Relaxed structures from a DFT study of Li on Ga's site in Ga2O3 (R-3c)

They can include metastable forms and reference structures, such as a clean host or a free molecule. Learned potentials proposed many of the starting structures, and made any amorphous part.

A periodic cell (Ga31LiO48, charge -2), relaxed in r2SCAN with forces of up to 0.10 eV/Å left:
80
Lattice="-4.9855 -8.6352 0 -9.971 0 0 -4.9855 -2.8784 -8.9624" pbc="T T T"
Ga -14.954 -8.636 -8.663
Ga -9.951 -8.668 -8.638
Ga -12.499 -4.318 -8.637
Ga -7.456 -4.286 -8.637
O -8.929 -10.042 -7.882
O -14.199 -4.515 -7.881
O -6.779 -2.713 -7.882
O -13.998 -10.063 -7.839
O -16.668 -8.748 -7.839
O -11.698 -8.745 -7.847
O -14.197 -7.093 -7.839
O -9.206 -7.062 -7.837
O -11.481 -5.766 -7.838
O -6.514 -5.761 -7.846
O -9.219 -4.443 -7.837
O -11.693 -2.763 -7.846
Li -4.977 -2.872 -7.088
Ga -12.476 -7.208 -7.01
Ga -7.459 -7.204 -7.01
Ga -9.97 -2.862 -7.01
Ga -12.375 -10.132 -6.45
Ga -14.951 -5.654 -6.451
Ga -17.538 -10.124 -6.449
Ga -9.969 -5.759 -6.434
O -15.74 -10.207 -5.606
O -10.725 -10.156 -5.553
O -13.203 -8.535 -5.606
O -8.227 -8.504 -5.596
O -15.92 -7.172 -5.605
O -10.948 -7.187 -5.591
O -13.216 -5.897 -5.597
O -8.243 -5.894 -5.592
O -10.718 -4.199 -5.593
O -13.398 -2.905 -5.552
O -8.465 -2.878 -5.595
O -5.784 -4.22 -5.547
Ga -14.954 -8.637 -4.81
Ga -9.971 -8.637 -4.77
Ga -12.46 -4.317 -4.77
Ga -7.477 -4.323 -4.769
Ga -4.984 -2.88 -4.33
Ga -12.468 -7.201 -4.194
Ga -7.469 -7.2 -4.193
Ga -9.97 -2.872 -4.194
O -6.494 -8.639 -3.369
O -14.2 -7.325 -3.369
O -9.213 -7.319 -3.364
O -11.7 -5.629 -3.364
O -8.993 -4.323 -3.365
O -4.005 -4.309 -3.357
O -6.709 -3.009 -3.356
O -9.212 -1.307 -3.368
O -4.235 -1.317 -3.356
O -11.492 -8.618 -3.334
O -6.731 -5.646 -3.331
O -11.683 -3.008 -3.333
Ga -9.969 -5.758 -2.524
Ga -4.974 -5.747 -2.534
Ga -7.471 -1.453 -2.534
Ga -2.504 -1.439 -2.535
Ga -14.954 -8.637 -1.939
Ga -9.984 -8.644 -1.948
Ga -12.461 -4.304 -1.948
Ga -7.462 -4.328 -1.947
O -13.213 -8.774 -1.137
O -8.251 -8.764 -1.148
O -10.74 -7.068 -1.121
O -5.737 -7.063 -1.137
O -8.451 -5.772 -1.12
O -13.428 -5.745 -1.147
O -5.732 -4.453 -1.109
O -10.716 -4.439 -1.121
O -8.227 -2.771 -1.148
O -3.248 -2.746 -1.109
O -10.958 -1.442 -1.136
O -5.969 -1.445 -1.108
Ga -12.485 -7.194 -0.273
Ga -7.468 -7.221 -0.273
Ga -9.952 -2.861 -0.273
Ga -4.983 -2.88 -0.29

A periodic cell (Ga31LiO48), relaxed in r2SCAN with forces of up to 0.12 eV/Å left:
80
Lattice="-4.9855 -8.6352 0 -9.971 0 0 -4.9855 -2.8784 -8.9624" pbc="T T T"
Ga -14.937 -8.618 -8.656
Ga -9.959 -8.638 -8.657
Ga -12.374 -4.259 -8.639
Ga -7.46 -4.259 -8.642
O -8.909 -10.006 -7.918
O -16.656 -8.68 -7.877
O -9.181 -7.043 -7.856
O -11.598 -2.681 -7.921
O -6.798 -2.692 -7.884
O -13.988 -10.028 -7.83
O -11.696 -8.73 -7.838
O -14.21 -6.947 -7.838
O -11.475 -5.752 -7.831
O -6.405 -5.673 -7.83
O -9.203 -4.444 -7.844
O -13.804 -4.062 -7.208
Li -5.113 -2.648 -7.105
Ga -12.472 -7.199 -7.004
Ga -7.447 -7.161 -7.015
Ga -9.93 -2.86 -7.016
Ga -17.463 -10.052 -6.591
Ga -12.394 -10.123 -6.438
Ga -9.969 -5.777 -6.442
Ga -14.98 -5.688 -6.321
O -13.364 -3.238 -6.019
O -15.777 -10.224 -5.618
O -13.223 -8.555 -5.606
O -8.218 -8.551 -5.617
O -15.94 -7.199 -5.588
O -10.947 -7.21 -5.596
O -13.23 -5.97 -5.557
O -8.245 -5.922 -5.601
O -10.713 -4.218 -5.601
O -8.479 -2.882 -5.584
O -10.709 -10.207 -5.549
O -5.83 -4.222 -5.493
Ga -14.969 -8.667 -4.792
Ga -9.96 -8.66 -4.798
Ga -12.419 -4.434 -4.758
Ga -7.54 -4.353 -4.743
Ga -12.478 -7.256 -4.184
Ga -7.476 -7.228 -4.181
Ga -9.99 -2.883 -4.205
Ga -5.141 -2.91 -4.23
O -6.502 -8.662 -3.356
O -9.22 -7.356 -3.377
O -14.216 -7.348 -3.354
O -11.719 -5.664 -3.364
O -4.028 -4.298 -3.43
O -11.748 -3.017 -3.416
O -4.229 -1.388 -3.426
O -11.494 -8.653 -3.332
O -6.77 -5.654 -3.317
O -9.028 -4.321 -3.331
O -6.806 -3.015 -3.292
O -9.243 -1.327 -3.347
Ga -5.009 -5.757 -2.551
Ga -9.979 -5.794 -2.541
Ga -7.515 -1.428 -2.507
Ga -2.526 -1.447 -2.549
Ga -9.989 -8.645 -1.959
Ga -12.5 -4.312 -1.988
Ga -14.973 -8.623 -1.933
Ga -7.491 -4.308 -1.9
O -8.252 -8.772 -1.167
O -13.461 -5.733 -1.187
O -10.767 -4.479 -1.161
O -13.233 -8.785 -1.09
O -10.732 -7.062 -1.148
O -5.752 -7.054 -1.131
O -8.476 -5.744 -1.091
O -5.738 -4.432 -1.121
O -3.219 -2.745 -1.121
O -5.959 -1.457 -1.127
O -10.923 -1.443 -1.089
O -8.274 -2.711 -1.01
Ga -10.049 -2.968 -0.378
Ga -12.481 -7.155 -0.347
Ga -7.478 -7.208 -0.277
Ga -4.958 -2.878 -0.295

A periodic cell (Ga31LiO48, charge +2, atomic moments summing to 1.8 μB), relaxed in r2SCAN with forces of up to 0.84 eV/Å left:
80
Lattice="-4.9855 -8.6352 0 -9.971 0 0 -4.9855 -2.8784 -8.9624" pbc="T T T"
Ga -10.081 -8.543 -8.775
Ga -12.247 -4.302 -8.82
Ga -7.451 -4.336 -8.669
Ga -14.925 -8.64 -8.637
O -14.517 -2.715 -8.154
O -9.09 -10.132 -7.87
O -9.215 -7.099 -7.863
O -11.48 -5.737 -7.856
O -9.195 -4.468 -7.852
O -13.973 -10.08 -7.817
O -16.709 -8.832 -7.847
O -11.718 -8.75 -7.84
O -14.222 -6.978 -7.832
O -6.411 -5.733 -7.813
O -11.727 -2.757 -7.85
O -6.807 -2.732 -7.845
Ga -12.47 -7.169 -7.019
Ga -7.494 -7.249 -7.022
Ga -9.939 -2.908 -6.995
Li -5.36 -2.962 -6.567
Ga -12.451 -10.053 -6.38
Ga -9.965 -5.772 -6.418
Ga -17.41 -10.182 -6.308
Ga -15.049 -5.862 -6.268
O -8.268 -8.592 -5.663
O -13.253 -5.861 -5.656
O -15.676 -10.256 -5.584
O -13.241 -8.486 -5.605
O -15.99 -7.311 -5.585
O -10.972 -7.193 -5.613
O -8.231 -5.949 -5.616
O -10.713 -4.21 -5.598
O -13.445 -2.938 -5.586
O -8.44 -2.911 -5.596
O -10.807 -10.197 -5.478
O -5.761 -4.326 -5.471
Ga -9.991 -8.657 -4.801
Ga -7.498 -4.373 -4.751
Ga -12.462 -4.328 -4.78
Ga -14.943 -8.691 -4.748
Ga -12.463 -7.209 -4.199
Ga -7.479 -7.249 -4.174
Ga -9.96 -2.916 -4.177
Ga -4.98 -2.903 -4.206
O -9.208 -7.354 -3.39
O -14.202 -7.341 -3.369
O -11.716 -5.651 -3.367
O -4.211 -1.338 -3.361
O -6.481 -8.683 -3.349
O -11.478 -8.613 -3.339
O -6.762 -5.681 -3.325
O -8.99 -4.334 -3.326
O -3.998 -4.344 -3.329
O -11.676 -3.035 -3.329
O -6.733 -3.05 -3.319
O -9.204 -1.33 -3.347
Ga -9.965 -5.794 -2.551
Ga -5.013 -5.782 -2.586
Ga -7.451 -1.443 -2.629
Ga -2.486 -1.478 -2.542
Ga -9.908 -8.664 -2.003
Ga -12.488 -4.358 -1.976
Ga -14.944 -8.643 -1.947
Ga -7.487 -4.309 -1.933
O -5.9 -1.47 -1.172
O -8.198 -8.796 -1.139
O -13.16 -8.745 -1.119
O -10.635 -7.103 -1.14
O -5.749 -7.066 -1.122
O -13.454 -5.802 -1.084
O -8.459 -5.737 -1.085
O -10.761 -4.535 -1.118
O -5.737 -4.42 -1.143
O -3.185 -2.776 -1.103
O -8.254 -2.696 -1.022
O -10.872 -1.446 -1.043
Ga -12.324 -7.162 -0.381
Ga -10.028 -3.003 -0.378
Ga -7.498 -7.209 -0.305
Ga -4.909 -2.887 -0.306

A periodic cell (Ga31LiO48, charge +4), relaxed in r2SCAN with forces of up to 0.37 eV/Å left:
80
Lattice="-4.9855 -8.6352 0 -9.971 0 0 -4.9855 -2.8784 -8.9624" pbc="T T T"
Ga -12.23 -4.272 -8.796
Ga -14.937 -8.611 -8.676
Ga -10.072 -8.599 -8.749
Ga -7.474 -4.326 -8.701
O -16.696 -8.738 -7.877
O -9.22 -7.123 -7.866
O -11.478 -5.732 -7.861
O -9.199 -4.507 -7.87
O -11.57 -2.719 -7.905
O -6.925 -2.7 -7.916
O -14.004 -10.027 -7.806
O -11.724 -8.733 -7.829
O -14.23 -6.962 -7.843
O -6.404 -5.685 -7.804
O -8.875 -10.294 -7.731
O -13.956 -2.995 -7.225
Ga -12.482 -7.15 -7.036
Ga -7.494 -7.158 -7.03
Ga -9.888 -2.925 -7.028
Li -5.722 -3.05 -6.705
Ga -12.489 -10.009 -6.419
Ga -17.24 -9.944 -6.441
Ga -9.978 -5.774 -6.428
Ga -15.047 -5.854 -6.273
O -13.382 -2.865 -5.865
O -13.252 -5.827 -5.681
O -15.634 -10.213 -5.575
O -13.245 -8.458 -5.596
O -8.23 -8.534 -5.634
O -15.982 -7.287 -5.572
O -10.975 -7.198 -5.617
O -8.244 -5.926 -5.618
O -10.72 -4.202 -5.613
O -8.439 -2.903 -5.626
O -10.813 -10.22 -5.517
O -5.758 -4.309 -5.443
Ga -9.968 -8.671 -4.836
Ga -14.935 -8.656 -4.707
Ga -12.413 -4.405 -4.747
Ga -7.535 -4.378 -4.736
Ga -7.488 -7.256 -4.175
Ga -12.457 -7.249 -4.192
Ga -9.97 -2.9 -4.188
Ga -5.099 -2.917 -4.164
O -11.486 -8.661 -3.35
O -9.228 -7.368 -3.403
O -11.732 -5.671 -3.369
O -3.99 -4.322 -3.392
O -11.733 -3.028 -3.433
O -4.218 -1.38 -3.448
O -6.487 -8.676 -3.324
O -14.192 -7.34 -3.341
O -6.763 -5.69 -3.315
O -9.012 -4.335 -3.343
O -6.789 -3.055 -3.314
O -9.22 -1.335 -3.337
Ga -9.97 -5.802 -2.567
Ga -5.004 -5.772 -2.579
Ga -7.49 -1.452 -2.575
Ga -2.514 -1.48 -2.572
Ga -9.952 -8.655 -2.017
Ga -12.499 -4.366 -1.962
Ga -14.953 -8.65 -1.908
Ga -7.499 -4.309 -1.914
O -8.244 -8.803 -1.192
O -10.676 -7.08 -1.167
O -10.763 -4.504 -1.152
O -5.734 -4.447 -1.154
O -5.908 -1.486 -1.199
O -13.202 -8.787 -1.056
O -5.747 -7.091 -1.069
O -13.477 -5.811 -1.079
O -8.472 -5.749 -1.102
O -3.195 -2.78 -1.131
O -10.899 -1.451 -1.056
O -8.249 -2.708 -1.026
Ga -12.368 -7.198 -0.376
Ga -10.022 -2.982 -0.384
Ga -7.525 -7.229 -0.329
Ga -4.923 -2.907 -0.324

A periodic cell (Ga31LiO48, charge -1, atomic moments summing to 0.9 μB), relaxed in r2SCAN with forces of up to 0.15 eV/Å left:
80
Lattice="-4.9855 -8.6352 0 -9.971 0 0 -4.9855 -2.8784 -8.9624" pbc="T T T"
Ga -14.957 -8.636 -8.677
Ga -12.469 -4.321 -8.655
Ga -9.957 -8.654 -8.647
Ga -7.465 -4.291 -8.641
O -8.926 -10.035 -7.878
O -14.184 -4.521 -7.879
O -6.778 -2.722 -7.871
O -13.993 -10.057 -7.836
O -11.699 -8.751 -7.844
O -16.674 -8.748 -7.842
O -14.196 -7.073 -7.84
O -9.207 -7.061 -7.837
O -11.48 -5.768 -7.84
O -6.503 -5.759 -7.845
O -9.221 -4.444 -7.838
O -11.697 -2.759 -7.846
Li -4.986 -2.868 -7.079
Ga -12.466 -7.206 -7.006
Ga -7.467 -7.2 -7.01
Ga -9.97 -2.866 -7.009
Ga -17.52 -10.123 -6.439
Ga -12.39 -10.126 -6.448
Ga -9.968 -5.756 -6.432
Ga -14.963 -5.68 -6.436
O -15.737 -10.206 -5.608
O -13.206 -8.53 -5.608
O -8.228 -8.507 -5.601
O -15.924 -7.178 -5.605
O -10.949 -7.189 -5.592
O -13.222 -5.893 -5.604
O -8.239 -5.892 -5.594
O -10.721 -4.198 -5.594
O -13.405 -2.904 -5.551
O -8.467 -2.877 -5.596
O -10.732 -10.161 -5.546
O -5.781 -4.223 -5.541
Ga -14.954 -8.64 -4.803
Ga -9.965 -8.632 -4.765
Ga -12.458 -4.322 -4.766
Ga -7.491 -4.318 -4.763
Ga -4.982 -2.879 -4.297
Ga -12.468 -7.203 -4.191
Ga -7.469 -7.201 -4.191
Ga -9.973 -2.872 -4.192
O -6.493 -8.639 -3.368
O -14.201 -7.324 -3.368
O -9.211 -7.321 -3.365
O -11.703 -5.631 -3.365
O -8.992 -4.32 -3.362
O -4.007 -4.311 -3.359
O -6.71 -3.01 -3.359
O -9.212 -1.307 -3.368
O -4.232 -1.317 -3.357
O -11.49 -8.62 -3.336
O -6.727 -5.643 -3.335
O -11.686 -3.007 -3.335
Ga -9.97 -5.759 -2.534
Ga -4.974 -5.748 -2.535
Ga -7.472 -1.452 -2.541
Ga -2.501 -1.439 -2.534
Ga -14.954 -8.636 -1.947
Ga -9.978 -8.643 -1.947
Ga -12.463 -4.306 -1.949
Ga -7.464 -4.326 -1.945
O -13.214 -8.777 -1.132
O -8.247 -8.764 -1.143
O -10.735 -7.068 -1.122
O -5.734 -7.065 -1.129
O -8.452 -5.769 -1.119
O -13.432 -5.749 -1.143
O -5.733 -4.452 -1.111
O -10.719 -4.445 -1.124
O -8.229 -2.766 -1.143
O -3.244 -2.747 -1.108
O -10.955 -1.435 -1.13
O -5.966 -1.446 -1.114
Ga -12.477 -7.198 -0.288
Ga -7.468 -7.219 -0.279
Ga -9.966 -2.865 -0.303
Ga -4.979 -2.88 -0.293

A periodic cell (Ga31LiO48, charge +1, atomic moments summing to 0.9 μB), relaxed in r2SCAN with forces of up to 0.62 eV/Å left:
80
Lattice="-4.9855 -8.6352 0 -9.971 0 0 -4.9855 -2.8784 -8.9624" pbc="T T T"
Ga -12.266 -4.293 -8.818
Ga -10.033 -8.607 -8.746
Ga -14.942 -8.647 -8.634
Ga -7.452 -4.302 -8.632
O -14.537 -2.786 -8.324
O -9.03 -10.167 -7.91
O -9.217 -7.103 -7.855
O -11.495 -5.738 -7.853
O -11.715 -2.764 -7.854
O -13.994 -10.066 -7.808
O -16.722 -8.814 -7.847
O -11.707 -8.75 -7.836
O -14.225 -6.974 -7.828
O -6.418 -5.737 -7.812
O -9.21 -4.47 -7.837
O -6.803 -2.726 -7.825
Ga -12.469 -7.186 -7.017
Ga -7.495 -7.241 -7.011
Ga -9.95 -2.894 -6.987
Li -5.244 -2.934 -6.646
Ga -12.429 -10.092 -6.398
Ga -9.969 -5.768 -6.417
Ga -17.463 -10.182 -6.348
Ga -15.05 -5.851 -6.265
O -15.71 -10.251 -5.582
O -8.266 -8.575 -5.645
O -13.236 -8.508 -5.606
O -15.981 -7.305 -5.58
O -10.969 -7.191 -5.613
O -13.253 -5.866 -5.649
O -8.231 -5.936 -5.611
O -10.72 -4.212 -5.59
O -13.436 -2.942 -5.566
O -8.457 -2.905 -5.573
O -10.783 -10.193 -5.487
O -5.761 -4.297 -5.507
Ga -9.989 -8.65 -4.791
Ga -12.46 -4.331 -4.77
Ga -14.948 -8.699 -4.738
Ga -7.491 -4.362 -4.749
Ga -7.478 -7.251 -4.169
Ga -12.468 -7.21 -4.199
Ga -9.965 -2.91 -4.172
Ga -4.978 -2.896 -4.224
O -11.467 -8.614 -3.356
O -14.201 -7.338 -3.37
O -9.206 -7.345 -3.379
O -11.712 -5.652 -3.369
O -4.205 -1.336 -3.356
O -6.481 -8.675 -3.336
O -6.759 -5.67 -3.338
O -8.995 -4.33 -3.313
O -4.008 -4.337 -3.339
O -11.679 -3.033 -3.316
O -6.731 -3.044 -3.324
O -9.208 -1.334 -3.337
Ga -5.013 -5.774 -2.573
Ga -7.445 -1.439 -2.625
Ga -9.965 -5.795 -2.541
Ga -2.482 -1.468 -2.524
Ga -9.918 -8.663 -1.987
Ga -12.493 -4.35 -1.974
Ga -14.932 -8.632 -1.893
Ga -7.482 -4.316 -1.924
O -13.11 -8.754 -1.183
O -5.896 -1.485 -1.177
O -8.21 -8.79 -1.125
O -10.654 -7.102 -1.131
O -5.764 -7.047 -1.147
O -13.45 -5.787 -1.114
O -8.458 -5.742 -1.074
O -10.768 -4.537 -1.113
O -5.738 -4.43 -1.13
O -3.186 -2.774 -1.086
O -10.888 -1.456 -1.054
O -8.267 -2.704 -1.023
Ga -12.362 -7.163 -0.367
Ga -10.042 -3.002 -0.379
Ga -7.488 -7.219 -0.271
Ga -4.921 -2.898 -0.303

A periodic cell (Ga31LiO48, charge +3, atomic moments summing to 0.9 μB), relaxed in r2SCAN with forces of up to 0.50 eV/Å left:
80
Lattice="-4.9855 -8.6352 0 -9.971 0 0 -4.9855 -2.8784 -8.9624" pbc="T T T"
Ga -10.069 -8.563 -8.752
Ga -12.261 -4.311 -8.806
Ga -7.458 -4.39 -8.724
Ga -14.956 -8.663 -8.624
O -5.058 -2.758 -8.26
O -9.219 -7.095 -7.858
O -11.469 -5.735 -7.852
O -9.168 -4.458 -7.857
O -6.496 -2.729 -7.89
O -9.386 -10.221 -7.815
O -13.915 -10.113 -7.838
O -16.746 -8.857 -7.83
O -11.75 -8.758 -7.845
O -14.234 -6.989 -7.831
O -6.413 -5.729 -7.818
O -11.766 -2.763 -7.824
Ga -12.477 -7.153 -7.023
Ga -7.496 -7.247 -7.017
Ga -9.937 -2.914 -7.002
Ga -12.483 -9.992 -6.362
Ga -9.955 -5.78 -6.411
Li -5.032 -2.934 -6.448
Ga -17.395 -10.169 -6.294
Ga -15.047 -5.853 -6.262
O -8.274 -8.59 -5.657
O -13.243 -5.843 -5.659
O -15.647 -10.251 -5.593
O -13.255 -8.456 -5.6
O -15.989 -7.305 -5.589
O -10.969 -7.202 -5.61
O -8.222 -5.942 -5.613
O -10.689 -4.206 -5.603
O -8.388 -2.899 -5.645
O -10.814 -10.17 -5.471
O -5.728 -4.29 -5.482
O -13.406 -2.907 -5.516
Ga -9.961 -8.616 -4.764
Ga -7.475 -4.36 -4.774
Ga -12.429 -4.332 -4.763
Ga -14.953 -8.678 -4.737
Ga -12.468 -7.199 -4.198
Ga -7.477 -7.232 -4.173
Ga -9.948 -2.907 -4.179
Ga -4.95 -2.932 -4.117
O -6.491 -8.679 -3.355
O -14.199 -7.344 -3.359
O -9.197 -7.348 -3.357
O -11.71 -5.661 -3.357
O -11.481 -8.627 -3.349
O -6.758 -5.659 -3.339
O -3.986 -4.369 -3.312
O -8.981 -4.321 -3.342
O -11.662 -3.052 -3.326
O -6.723 -3.017 -3.342
O -9.198 -1.328 -3.348
O -4.21 -1.328 -3.346
Ga -5.02 -5.789 -2.573
Ga -2.468 -1.492 -2.563
Ga -7.464 -1.436 -2.586
Ga -9.967 -5.779 -2.547
Ga -9.9 -8.665 -1.967
Ga -12.495 -4.381 -1.956
Ga -7.483 -4.3 -1.955
Ga -14.955 -8.645 -1.945
O -5.792 -7.051 -1.165
O -5.904 -1.467 -1.169
O -13.206 -8.772 -1.067
O -8.172 -8.789 -1.088
O -10.651 -7.12 -1.11
O -13.47 -5.825 -1.063
O -8.493 -5.7 -1.104
O -10.784 -4.554 -1.101
O -5.749 -4.425 -1.141
O -3.207 -2.787 -1.121
O -10.893 -1.48 -1.081
O -8.254 -2.713 -1.032
Ga -12.363 -7.201 -0.362
Ga -7.531 -7.137 -0.376
Ga -10.027 -3.024 -0.394
Ga -4.929 -2.896 -0.306

A periodic cell (Ga75LiO114, charge -2), relaxed in r2SCAN:
190
Lattice="7.4783 10.0743 4.4812 12.4638 -1.4392 -4.4812 -4.9855 11.5135 -4.4812" pbc="T T T"
O 8.234 8.424 -7.881
O 5.671 10.245 -7.881
O 8.529 11.554 -7.882
Li 7.481 10.079 -7.1
Ga 7.481 7.3 -6.447
Ga 5.073 11.459 -6.447
Ga 9.88 11.465 -6.447
O 9.218 4.435 -5.599
O 11.487 5.747 -5.602
O 6.502 5.779 -5.611
O 4.214 7.062 -5.593
O 9.221 7.056 -5.599
O 1.725 8.766 -5.602
O 11.719 8.754 -5.594
O 3.992 10.074 -5.598
O 1.724 11.386 -5.599
O 11.685 11.377 -5.612
O 4.246 13.067 -5.612
O 9.22 13.093 -5.599
O 6.501 14.407 -5.594
O 11.491 14.401 -5.599
O 9.221 15.71 -5.602
O 6.682 8.732 -5.539
O 9.037 10.056 -5.542
O 6.714 11.434 -5.542
Ga 7.474 4.336 -4.794
Ga 12.463 4.305 -4.773
Ga -0.011 8.642 -4.773
Ga 4.986 8.633 -4.771
Ga 9.971 8.637 -4.772
Ga 2.511 12.946 -4.794
Ga 12.449 12.94 -4.794
Ga 7.476 12.951 -4.772
Ga 9.982 17.276 -4.773
Ga 7.477 10.074 -4.331
Ga 12.482 1.406 -4.155
Ga 4.99 5.761 -4.196
Ga 9.968 5.759 -4.193
Ga -2.532 10.075 -4.154
Ga 2.495 10.075 -4.193
Ga 12.457 10.077 -4.196
Ga 4.986 14.385 -4.197
Ga 9.97 14.389 -4.193
Ga 12.483 18.743 -4.154
O 8.423 0.027 -3.358
O 10.735 1.328 -3.369
O 8.233 3.019 -3.366
O 13.225 3.018 -3.362
O 5.964 4.316 -3.369
O 10.948 4.321 -3.359
O 3.249 5.627 -3.364
O 8.231 5.633 -3.363
O 13.221 5.633 -3.362
O 0.759 7.322 -3.362
O 10.731 7.319 -3.358
O -1.507 8.626 -3.362
O 3.465 8.635 -3.358
O 8.46 8.643 -3.351
O 13.444 8.636 -3.365
O 0.76 9.947 -3.359
O 5.747 9.94 -3.351
O -1.725 11.627 -3.368
O 3.255 11.643 -3.363
O 8.226 11.641 -3.351
O 13.221 11.643 -3.369
O 0.99 12.948 -3.366
O 10.948 12.947 -3.363
O -1.696 14.279 -3.358
O 3.248 14.265 -3.369
O 8.238 14.27 -3.358
O 13.211 14.257 -3.366
O 15.706 15.917 -3.358
O 5.74 15.961 -3.364
O 10.726 15.957 -3.359
O 8.453 17.269 -3.363
O 13.424 17.268 -3.368
O 10.716 18.58 -3.362
O 5.722 7.306 -3.326
O 10.752 9.939 -3.327
O 5.958 12.978 -3.328
Ga 4.983 2.879 -2.535
Ga 9.972 2.865 -2.535
Ga 14.965 2.86 -2.537
Ga -2.514 7.198 -2.536
Ga 2.495 7.196 -2.535
Ga 7.476 7.215 -2.55
Ga 12.462 7.198 -2.535
Ga -0.012 11.52 -2.535
Ga 5.001 11.506 -2.549
Ga 9.955 11.503 -2.55
Ga 14.957 11.512 -2.535
Ga 2.493 15.833 -2.535
Ga 7.476 15.829 -2.535
Ga 12.474 15.839 -2.535
Ga 9.982 20.166 -2.536
Ga 2.498 4.322 -1.952
Ga 7.479 4.323 -1.957
Ga 4.992 8.642 -1.953
Ga 9.961 8.637 -1.953
Ga 14.949 8.637 -1.952
Ga 2.497 12.949 -1.957
Ga 7.48 12.943 -1.953
Ga 12.458 12.951 -1.957
Ga 4.986 17.263 -1.952
Ga 4.974 0.002 -1.941
Ga 12.471 4.315 -1.95
Ga -0.006 8.63 -1.95
Ga 17.452 12.942 -1.941
Ga 0.007 17.279 -1.941
Ga 9.969 17.277 -1.95
O 4.22 1.574 -1.121
O 1.522 2.896 -1.148
O 6.503 2.877 -1.126
O -0.755 4.187 -1.121
O 4.239 4.197 -1.131
O 9.212 4.189 -1.124
O 1.738 5.889 -1.122
O 6.726 5.886 -1.12
O 11.71 5.884 -1.123
O 16.693 5.888 -1.121
O 4.003 7.201 -1.117
O 8.992 7.193 -1.12
O 13.972 7.196 -1.122
O 1.733 8.504 -1.123
O 6.722 8.504 -1.111
O 11.703 8.502 -1.118
O 16.673 8.505 -1.148
O 4.225 10.204 -1.12
O 9.216 10.205 -1.111
O 14.187 10.207 -1.131
O 1.514 11.515 -1.124
O 6.496 11.514 -1.11
O 11.481 11.517 -1.12
O 16.468 11.503 -1.121
O 4.227 12.82 -1.12
O 9.216 12.826 -1.12
O 14.198 12.829 -1.126
O 1.732 14.517 -1.126
O 6.727 14.52 -1.118
O 11.707 14.519 -1.124
O 4.008 15.818 -1.131
O 8.99 15.835 -1.123
O 1.745 17.146 -1.121
O 6.723 17.138 -1.122
O 4.239 18.822 -1.148
O 6.496 20.148 -1.121
Ga 2.472 1.45 -0.272
Ga 4.989 5.762 -0.294
Ga 9.973 5.756 -0.299
Ga 2.491 10.073 -0.299
Ga 7.478 10.074 -0.288
Ga 12.457 10.075 -0.294
Ga 17.45 10.051 -0.272
Ga 4.988 14.386 -0.294
Ga 9.97 14.394 -0.299
Ga 2.512 18.722 -0.272
Ga 4.994 2.876 0.293
Ga 2.495 7.193 0.295
Ga 7.479 7.198 0.293
Ga 12.464 7.2 0.295
Ga 4.986 11.512 0.294
Ga 9.968 11.514 0.293
Ga 14.954 11.523 0.293
Ga 2.486 15.825 0.293
Ga 7.474 15.831 0.295
O 5.749 4.451 1.116
O 3.475 5.754 1.12
O 8.459 5.751 1.11
O 5.739 7.07 1.119
O 10.73 7.067 1.114
O 3.247 8.762 1.114
O 8.233 8.764 1.119
O 13.22 8.768 1.12
O 5.965 10.076 1.119
O 10.949 10.071 1.118
O 3.244 11.387 1.111
O 8.235 11.384 1.119
O 13.212 11.389 1.116
O 5.745 13.083 1.119
O 10.731 13.085 1.11
O 3.472 14.383 1.116
O 8.457 14.395 1.113
O 5.738 15.701 1.12
Ga 4.984 8.641 1.96
Ga 9.966 8.631 1.96
Ga 7.484 12.951 1.96
Ga 7.478 10.074 2.56
O 6.488 8.631 3.348
O 9.223 9.939 3.347
O 6.722 11.653 3.347
